First-principles data

Compound & Symmetry & System & Theory & Mean atomic volume [Å3/atom] & measured \\
\hline
InGaPSb & Pm & - & PET-OMAD-S (machine-learned potential) & 26.7 & - \\
CaCu5-type YCu5 & - & - & DFT (PBEsol) & 14.3 & volume 14.81 Å³/atom (diffraction) \\
TaNb2VO10 & Pm & P = 1.5 GPa & r2SCAN meta-GGA & 13.1 & - \\
tetragonal PbTiO3 & P4mm & uniaxial [001] strain of +1% & DFT (PBEsol) & 12.7 & unstrained PbTiO3 (P4mm): volume 12.63 Å³/atom (diffraction) \\
Ti4Pt3NiGe4 & R3m & +3% biaxial strain in the (0001) plane & r2SCAN meta-GGA & 17.6 & - \\
ZnSbS & Pnma & - & r2SCAN meta-GGA & 26.0 & - \\
Si5Ge3 & P-43m & -2% biaxial strain in the (110) plane & Tersoff (force field) & 20.3 & - \\
MnCo2 & P-3m1 & - & DFT (PBEsol) & 10.0 & - \\
Ta3Sn & Pm-3n & biaxially strained by +1.2% in the (001) plane & MACE-MPA-0 (machine-learned potential) & 18.9 & unstrained Ta3Sn (Pm-3n): volume 18.36 Å³/atom (diffraction) \\
LiRhPtBi & F-43m & - & DFT (PBEsol) & 16.3 & - \\
Co3PdSi4 & R3 & - & GFN1-xTB (tight binding) & 12.3 & - \\
AgInTe2 & R-3m & - & DFT (PBEsol) & 26.1 & AgInTe2 (I-42d): volume 33.02 Å³/atom (diffraction) \\
PbSiC2 & P6_3mc & - & revPBE+D3 & 14.2 & - \\
fluorite-type SnO2 & Fm-3m & - & PW91 & 11.2 & SnO2 (P42/mnm): volume 11.97 Å³/atom (diffraction) \\
RbFeB3O6 & P-1 & - & PBE+U & 14.1 & - \\
GaSbSeTe2 & Imm2 & uniaxial [001] strain of +1.5% & PET-OMat-S (machine-learned potential) & 28.2 & - \\
GdRu2 & Fd-3m & biaxially strained by -2.4% in the (001) plane & DFT-LDA & 16.9 & - \\
NiAgCu4Al2 & R3m & uniaxial [11-20] strain of -1.6% & DFT (PBEsol) & 12.5 & - \\
ordered Hf0.5Zr0.5S2 & P2/m & biaxially strained by +2% in the (100) plane & PBE+D3(BJ) & 22.4 & - \\
Ga3Al3As5Sb & Cm & biaxially strained by +2% in the (001) plane & GFN1-xTB (tight binding) & 24.1 & - \\
Sc3InN4 & C2/m & - & DFT (PBE) & 11.9 & - \\
InGa2AlP4 & P-4m2 & uniaxial [001] strain of +4.5% & PET-OMat-S (machine-learned potential) & 22.6 & - \\
SrCu4As2 & R-3m & -3% biaxial strain in the (0001) plane & MACE-MPA-0 (machine-learned potential) & 16.6 & unstrained SrCu4As2 (R-3m): volume 17.08 Å³/atom (diffraction) \\
GeBi2S2Te2 & I-4m2 & P = 8 GPa & r2SCAN+rVV10 & 26.1 & - \\
Sr2AsH & P4/mmm & - & PET-OMAD-S (machine-learned potential) & 25.5 & - \\
Sr2YFe4O8 & Cmmm & - & PBE+U & 13.9 & - \\
W2TiMoSe8 & Pmm2 & P = 1 GPa & rev-vdW-DF2 & 20.8 & - \\
ordered Si0.5Ge0.5 & P3m1 & - & rVV10 & 22.3 & - \\
PtNi3Ge4 & Cmmm & P = 2 GPa & PET-OMat-S (machine-learned potential) & 13.8 & - \\
ZnSnO2 & P4mm & - & DFT-LDA & 15.4 & - \\
W5Ge3 & P6_3/mcm & biaxially strained by +1.5% in the (0001) plane & DFT (PBEsol) & 15.4 & - \\
ZrGeSi4N8 & R3m & biaxially strained by +2% in the (11-20) plane & GFN1-xTB (tight binding) & 10.0 & - \\